Simulation summary

compound  space group  system  lab value  method  remark  result
SrPbO3  R-3c  -  SrPbO3 (Pnma): volume 14.54 Å³/atom (diffraction)  DFT-PBEsol  -  volume 14.8 A^3/atom
Nb5MoC3N3  P3m1, No. 156  -  -  PET-OMat-S (machine-learned potential)  -  K0 297 GPa
RuCo2GeSi2  Amm2, No. 38  -1% strain applied along the [001] axis  -  PBEsol+DMFT  -  maximum PM-phase persistent d-shell moment 0.311 μ_B; maximum short-time (τ = 0) d-shell moment 1.400 μ_B; effective mass enhancement 1.450
CaMnWO6  P312, No. 149  -  -  LAK  -  theoretical energy gap 2.55 eV
Mg2RuCu  P4/mmm  +1% biaxial strain in the (110) plane  -  DFT-PBEsol  -  theoretical energy gap 0.00 eV
cubic Laves phase ZrCo2  -  +1.5% equibiaxial strain in (001)  -  DFT (LDA)  -  lowest Γ-point phonon frequency excluding acoustic modes (imaginary reported as negative) 97.89 1/cm
TiNiFe2Ir2Al2  P-4m2, No. 115  -  -  rSCAN  not the ground state  net spin moment 0.66 μ_B/atom
ordered ReSSe0.5Te0.5  -  sheet  -  r²SCAN+rVV10  doubtful  vacuum work function 4.80 eV
CaCu6Si2  P4/mmm, No. 123  -  -  DFT-HSE06  -  K0 104 GPa
SnZnGe2O6  R3, No. 146  -  -  rev-vdW-DF2  -  volume 13.8 A^3/atom
La2Ni4GeSb3  P-4m2  -  -  DFT-r2SCAN  -  formation enthalpy -0.75 eV per atom
KIn2GaI4  P2/m, No. 10  -  -  DFT-r2SCAN  -  formation enthalpy -0.86 eV per atom
LiZrPdIn  P-43m, No. 215  -  -  MACE-MPA-0 (machine-learned potential)  -  K0 80 GPa
MnPt7Si2  I4/mmm, No. 139  -  -  DFT (LDA)  -  N(E) within ~0.2 eV of EF 0.430 states/eV per atom; spin polarization near the Fermi level 13.40 %; highest spin moment of any atom 3.630 μ_B
Mo2CoGe  F-43m, No. 216  using the Fe2CoGe cell parameters  -  DFT (LDA)  -  N(E) within ~0.2 eV of EF 0.847 states/eV per atom; mean carrier speed at the Fermi energy 2.664 10⁵ m/s; highest spin moment of any atom 0.000 μ_B
EuOBr  P4/nmm, No. 129  -  -  MGGAC  -  highest spin moment of any atom 5.906 μ_B
YPt5As  P4/mmm  -  -  DFT-PBEsol  -  volume 16.7 A^3/atom
LuLa3O  Pm-3m, No. 221  -  -  DFT-r2SCAN  -  K0 55 GPa
Rb2AgCuTe2  P-6m2, No. 187  using the K2AgCuTe2 cell parameters  -  DFT-HSE06  -  theoretical energy gap 1.45 eV
Nb2Cu  P63/mmc, No. 194  under an applied pressure of 5 GPa  -  WC  -  N(E) within ~0.2 eV of EF 0.896 states/eV per atom
C5H5Cl3Zr  P21/m, No. 11  under an applied pressure of 1.5 GPa  -  M06-2X  -  theoretical lowest direct bandgap 7.234 eV
SeOH2  Pca21  at 1.5 GPa  -  r²SCAN+D3(BJ)  -  volume 11.2 A^3/atom
C24H14N2O2Se2  P21/c, No. 14  -  -  DFT (LDA)  doubtful  electron band mass 2.54 m_e
NbSn2S5Se  P3m1, No. 156  -  -  DFT-HSE06  doubtful: it includes the strain energy of another functional's geometry  formation enthalpy -0.57 eV per atom
Sr2Au3AlGe4  P-4m2  +1.6% uniaxial strain along [001]  -  LAK  -  N(E) within ~0.2 eV of EF 0.278 states/eV per atom
Zn3InAlTe6  R3, No. 146  -  -  PET-OMat-S (machine-learned potential)  -  C44 15.03 GPa; Poisson's ratio from the Hill-averaged bulk and shear moduli 0.253; longitudinal sound velocity vl (polycrystalline) 3.183 km/s; transverse elastic wave velocity in the polycrystal 1.829 km/s; Debye temperature (elastic) 190.1 K
FeSi5  I4/mcm, No. 140  -1% equibiaxial strain in (001)  -  DFT-r2SCAN  -  a-axis lattice constant 5.757 angstrom; lattice constant c 9.206 angstrom; ρ 4.273 g/cm^3; ⟨dNN⟩ 2.351 angstrom; minimum first-shell distance around Si 2.302 angstrom; maximum first-shell bond length around silicon 2.689 angstrom
Pb2ZnSnTe4  P4/mmm, No. 123  -  -  PET-MAD-S 1.6 (machine-learned potential)  -  C44 11.12 GPa; Poisson's ratio from the Hill-averaged bulk and shear moduli 0.278; longitudinal sound velocity vl (polycrystalline) 3.074 km/s; transverse elastic wave velocity in the polycrystal 1.705 km/s; Debye temperature (elastic) 178.2 K
Mg2PAs3  Cmc21  -  -  DFT-HSE06  -  formation enthalpy -0.32 eV per atom
CsCl-type CaO  -  -  CaO (Fm-3m): volume 13.95 Å³/atom (298 K, diffraction)  SCAN+rVV10  -  volume 12.2 A^3/atom
NbMoAuAl5  Pmm2, No. 25  -  -  PET-MAD-S 1.6 (machine-learned potential)  -  VRH shear modulus G 90.74 GPa; VRH-averaged elastic modulus E 223.1 GPa; Poisson's ratio from the Hill-averaged bulk and shear moduli 0.229; longitudinal sound velocity vl (polycrystalline) 6.088 km/s; transverse elastic wave velocity in the polycrystal 3.608 km/s; Debye temperature (elastic) 477.1 K
K3SiH7  P4/mbm, No. 127  -  -  rSCAN  -  theoretical lowest direct bandgap 3.454 eV